{"compound": "W2IrNi", "space_group": "No. 47", "method": "SevenNet-l3i5 (machine-learned potential)", "remark": "doubtful: it relaxed to a cell whose proportions differ from the given one's by over 8%", "K_0 [GPa]": 319}
{"compound": "HfPtSi", "space_group": "F-43m", "method": "PBE", "c44 [GPa]": 80.05, "Poisson's ratio (Hill)": 0.323, "longitudinal sound speed in the polycrystalline material [km/s]": 4.599, "transverse wave speed c_T in a polycrystalline solid [km/s]": 2.351, "Debye temperature from elastic constants [K]": 293.9}
{"compound": "Ti2RuFeO6", "space_group": "R3", "system": "at 1.5 GPa", "method": "PBEsol", "average volume per atom [Å^3/atom]": 9.5}
{"compound": "lead zirconate titanate 50/50", "space_group": "No. 38", "system": "-2% uniaxial strain along [010]", "method": "LDA", "electron band mass [m0]": 0.32}
{"compound": "KScHf2O6", "space_group": "No. 38", "method": "r2SCAN", "average volume per atom [Å^3/atom]": 13.6}
{"compound": "K5PS4Cl2", "space_group": "No. 38", "system": "on the lattice of Ag5PS4Cl2", "method": "PBEsol", "average nearest-neighbor distance [Å]": 2.384, "d_avg (K site to first-shell neighbours) [Å]": 2.706}
{"compound": "In3GaAsSb3", "space_group": "No. 8", "method": "RPBE+D3", "calculated E_g [eV]": 0.00}
{"compound": "K2LiBiCl6", "space_group": "P4/mmm", "method": "PET-OMat-S (machine-learned potential)", "average volume per atom [Å^3/atom]": 31.7}
{"compound": "GeSiO4", "space_group": "Cmmm", "system": "-1.6% uniaxial strain along [100]", "method": "rigid-ion Morse (force field)", "average volume per atom [Å^3/atom]": 8.8}
{"compound": "NaLuTi2O6", "space_group": "Amm2", "system": "at 5 GPa", "method": "r2SCAN+rVV10", "remark": "doubtful: the k-points may have missed a band edge, or a crossing of bands", "electron band mass [m0]": 1.54}
{"compound": "In3GaSe4", "space_group": "No. 156", "system": "+2.4% uniaxial strain along [1-100], other dimensions held", "method": "PBE+D3(BJ)", "average nearest-neighbor distance [Å]": 2.624, "shortest In nearest-neighbour distance [Å]": 2.633, "first-shell In bond distance (max.) [Å]": 2.797}
{"compound": "silicon monophosphide", "system": "two-dimensional crystal, -2% biaxial strain in its plane", "method": "PBEsol", "hole effective mass m_h* harmonically averaged over directions [m0]": 0.340, "strain energy [meV per atom]": 8.226, "mean normal membrane stress (tension positive) [N/m]": -2.261}
{"compound": "HfZrN2Br2", "system": "two-dimensional crystal, +6% uniaxial strain in its plane, at right angles to a shortest lattice vector, other dimensions held", "method": "PET-MAD-S 1.6+D3(BJ) (machine-learned potential)", "strain energy [meV per atom]": 30.51, "in-plane uniaxial stress (+ tensile, − compressive) [N/m]": 8.070}
{"compound": "KCd4P3", "space_group": "No. 166", "system": "+3% biaxial strain in the (0001) plane", "expt.": "unstrained KCd4P3 (R-3m): volume 24.20 Å³/atom (200 K, diffraction)", "method": "r2SCAN", "average volume per atom [Å^3/atom]": 25.4}
{"compound": "Al7P3As2Sb2", "space_group": "No. 160", "system": "-4.5% biaxial strain in the (0001) plane", "method": "PBEsol", "average volume per atom [Å^3/atom]": 22.0}
{"compound": "Ge2SSe", "system": "sheet", "method": "optB88-vdW", "IP [eV]": 4.89}